r²SCAN+D3(BJ) predicts that Sn2ZrSe6 (P-3m1) (remark: doubtful: two programs disagree under rev-vdW-DF2) has a c-axis length of 18.60 Å.

PBEsol predicts that InAuNi (Imma) (ε_[010] = +1.6%, uniaxial) has a calculated band gap of 0.00 eV.

PBEsol predicts that In2Y2La2O (I4/mmm) has a crystal density of 6.311 g/cm³, an avg. NN distance rNN of 2.735 Å, a cell length a of 4.690 Å, a c-axis length of 16.78 Å and a mean distance d_avg of the 2 nearest atoms from the Y site of 2.345 Å.

PBEsol gives NiRu3WSi5 (P4mm) a cell volume per atom of 12.4 A^3/atom.

optB86b-vdW gives BiInLi2Br6 (R-3) (remark: doubtful: it includes the strain energy of another functional's geometry) an E_f of -1.29 eV/atom.

vdW-DF-C09 predicts that GaAu6Pd (I4/mmm) has a cell volume per atom of 16.8 A^3/atom.

PBEsol predicts that Ni7Cu5 (P3m1) has a crystal density of 9.373 g/cm³, an avg. NN distance rNN of 2.460 Å, a cell length a of 2.468 Å, a c-axis length of 24.48 Å and a mean distance d_avg of the 12 nearest atoms from the Ni site of 2.469 Å.

PBEsol gives Ru2CoSb (Fm-3m) (under biaxial strain of +3% in the (111) plane, other dimensions fixed) a magnetic moment per atom of 0.70 μ_B/atom.

revPBE0 gives beta-cristobalite silicon dioxide (I-42d) ([100]–[001] shear strain: +2.25%) a calculated minimum direct energy gap of 8.438 eV, a strain energy of 0.610 meV atom⁻¹ and a shearing stress of 0.706 GPa. Experiment gives unstrained SiO2 (P42/mnm) an optical gap of 8.75 eV (single crystal, 290 K, optical absorption threshold).

PET-MAD-S 1.6 (machine-learned potential) gives NbAu2 (P6/mmm) (-1.5% biaxial strain in the (11-20) plane) a cell volume per atom of 16.9 A^3/atom. As measured, unstrained NbAu2 (P6/mmm) has a volume of 16.69 Å³/atom (diffraction).

HSE06 gives Ti3Pt2Si4 (P3m1) a density of states N(E) averaged over approximately EF ± 0.2 eV of 0.644 states/eV per atom.

PET-OMat-S (machine-learned potential) predicts that CdSnSSe (Pmmn) (remark: without LO-TO splitting) has an ω_max(Γ) of 175 cm^-1.

HSE06 predicts that VBSe (R-3m) (at the lattice parameters of NbBSe) has a calculated band gap of 0.00 eV.

LDA gives Co4N (Pm-3m) a cell volume per atom of 9.6 A^3/atom.

SevenNet-0 (machine-learned potential) predicts that Zn3HgS2Se2 (R3m) (remark: without LO-TO splitting) has an ω_max(Γ) of 288 cm^-1.

MACE-MPA-0 (machine-learned potential) predicts that WLa2O6 (Pmn2_1) (-2.25% isotropic strain within the (001) plane) has a strain energy of 10.03 meV atom⁻¹ and a mean biaxial stress (tension positive) of -4.669 GPa.

PBEsol predicts that Ga6InP7 (I-4m2) (+1% isotropic strain within the (110) plane) (remark: doubtful) has a conduction-band effective mass of 0.32 m₀.

PBEsol predicts that sodium titanium disulfide (P-3m1) (pressurized to 15 GPa) has a density of states N(E) averaged over approximately EF ± 0.2 eV of 0.421 states/eV per atom and an average band velocity magnitude at EF of 4.348 10⁵ m/s.

PET-OMAD-S (machine-learned potential) gives Sn2Si2CGe3 (Cmm2) ([001]–[010] shear strain: +1.5%) a strain energy of 0.541 meV atom⁻¹ and a shearing stress of 0.663 GPa.

PBEsol gives PtTlF3 (Pm-3m) a Poisson's ratio (Hill) of 0.441, a polycrystalline P-wave velocity of 3.349 km s⁻¹, an aggregate shear-wave velocity VS of 1.090 km s⁻¹ and a Debye temperature from elastic constants of 146.5 K.

r2SCAN gives YNi2B2 (Fddd) (-2% uniaxial strain along [001]) a density of states N(E) averaged over approximately EF ± 0.2 eV of 0.463 states/eV per atom, a strain energy of 1.777 meV atom⁻¹ and a stress along the uniaxial loading direction (positive for tension) of -2.556 GPa.

PBEsol0 gives A-type yttria (ε_[1-100] = -3.6%, uniaxial) a calculated minimum direct energy gap of 6.629 eV. In the lab, unstrained Y2O3 (Ia-3) shows a band gap of 5.6 eV (approximate).

r²SCAN+D3(BJ) predicts that ScSb3S3Te3 (Pm) has a mean distance d_avg of the 6 nearest atoms from the Sc site of 2.792 Å.

PET-OMat-S (machine-learned potential) predicts that Co3Ir3W2 (P-6m2) has a lowest optical-branch frequency at the BZ center (negative for an imaginary mode) of 100.6 cm^-1.